Relaxed structures from a DFT study of W on Ti's site in SrTiO3 (Pm-3m)

They can include metastable forms and reference structures, such as a clean host or a free molecule. Learned potentials proposed many of the starting structures, and made any amorphous part.

A periodic cell (O36Sr12Ti11W, charge +1, atomic moments summing to 0.9 μB), relaxed in HSE06 with forces of up to 0.21 eV/Å left:
60
Lattice="3.9067 7.8133 3.9067 3.9067 3.9067 -7.8133 -3.9067 7.8133 -3.9067" pbc="T T T"
O 1.952 7.816 -9.766
O 0.007 9.774 -9.766
O 1.972 5.858 -7.808
O 1.961 9.756 -7.807
Sr -0.025 11.696 -7.778
Sr 3.93 11.694 -7.781
O 1.951 13.676 -7.803
Sr 3.932 15.643 -7.779
Ti 1.879 5.853 -5.863
O 3.967 5.858 -5.862
O 1.975 7.798 -5.854
O 5.857 7.825 -5.861
Ti -1.96 9.762 -5.895
O -0.002 9.755 -5.859
Ti 1.945 9.764 -5.861
O 3.91 9.763 -5.852
Ti 5.842 9.782 -5.869
O 1.949 11.712 -5.856
O 3.909 13.671 -5.864
Ti 5.858 13.672 -5.86
O 1.959 15.641 -5.851
O 1.976 3.915 -5.847
Ti 1.958 13.677 -5.825
O 1.951 1.963 -3.898
Sr 0.006 3.904 -3.901
O 1.973 5.871 -3.917
Sr 0.022 7.795 -3.935
Sr 3.881 7.833 -3.877
O -1.952 9.763 -3.919
O 1.933 9.756 -3.897
O 5.864 9.777 -3.895
Sr 0.022 11.741 -3.942
Sr 3.898 11.721 -3.913
O 1.954 13.662 -3.916
Sr 3.899 15.626 -3.907
O -0.003 1.954 -1.951
O 1.956 3.915 -1.959
O -0.005 5.862 -1.963
Ti 1.958 5.861 -1.951
O 3.909 5.869 -1.956
O -1.951 7.8 -1.952
O 1.931 7.828 -1.96
W -1.954 9.766 -1.955
O -0.062 9.769 -1.951
Ti 2.025 9.771 -1.95
O 3.903 9.774 -1.953
Ti 5.898 9.767 -1.976
O 1.929 11.711 -1.967
O -0.008 13.665 -1.955
O 3.909 13.666 -1.954
O 1.947 15.611 -1.964
Ti -1.938 5.843 -1.944
Ti 1.912 13.672 -1.931
Sr -0.024 3.93 -0.032
O 1.946 5.869 -0.006
Sr 3.912 7.812 -0.002
O 1.934 9.768 -0.006
O 1.95 13.662 -0.013
O 1.955 7.809 1.953
Sr 3.881 7.796 3.873

A periodic cell (O36Sr12Ti11W), relaxed in HSE06 with forces of up to 0.13 eV/Å left:
60
Lattice="3.9067 7.8133 3.9067 3.9067 3.9067 -7.8133 -3.9067 7.8133 -3.9067" pbc="T T T"
W 1.94 13.672 -9.768
O -0.002 9.839 -9.691
Sr 3.857 7.834 -7.845
O 2.029 9.764 -7.797
Sr -0.05 11.694 -7.786
Sr 3.93 11.697 -7.788
O 1.839 13.666 -7.788
Sr 3.929 15.65 -7.779
O 3.955 5.782 -5.948
Ti 1.857 5.855 -5.856
O 2.038 7.795 -5.864
O -0.01 9.684 -5.944
Ti -1.966 9.762 -5.858
Ti 1.931 9.77 -5.883
Ti 5.824 9.753 -5.856
O 3.891 13.606 -5.944
Ti 1.94 13.674 -5.864
Ti 5.848 13.672 -5.862
O 2.022 15.646 -5.852
O -0.009 5.92 -5.779
O 5.766 7.834 -5.85
O 3.894 9.841 -5.767
O 1.868 11.706 -5.832
O 5.778 15.616 -5.846
O 2.045 5.889 -3.919
Sr 0.018 7.8 -3.929
Sr 3.866 7.825 -3.891
O 1.836 9.739 -3.89
O -1.865 9.773 -3.931
O 5.927 9.797 -3.884
Sr 0.022 11.742 -3.937
Sr 3.89 11.73 -3.916
Sr 7.764 11.698 -3.949
O 2.021 13.669 -3.906
O 5.783 13.659 -3.895
Sr 3.884 15.623 -3.916
O 2.018 3.92 -1.98
O -0.012 5.785 -2.043
Ti -1.945 5.871 -1.96
O -1.882 7.79 -1.968
O 3.889 9.704 -2.032
Ti 2.023 9.768 -1.963
Ti 5.893 9.758 -1.965
O 1.986 11.705 -1.981
O -0.023 13.601 -2.028
O 1.863 15.608 -1.961
O -0.008 2.021 -1.87
Ti 1.949 5.851 -1.935
O 3.893 5.944 -1.866
O 1.847 7.832 -1.947
O -0.075 9.842 -1.86
O 5.805 11.735 -1.925
Ti 1.893 13.679 -1.944
O 1.851 5.865 -0.014
Sr 3.906 7.816 0.01
O 2.004 9.782 -0.008
O 5.768 9.77 0.002
Sr 3.902 11.709 0.006
O 1.862 13.642 -0.019
O 2.008 7.821 1.936
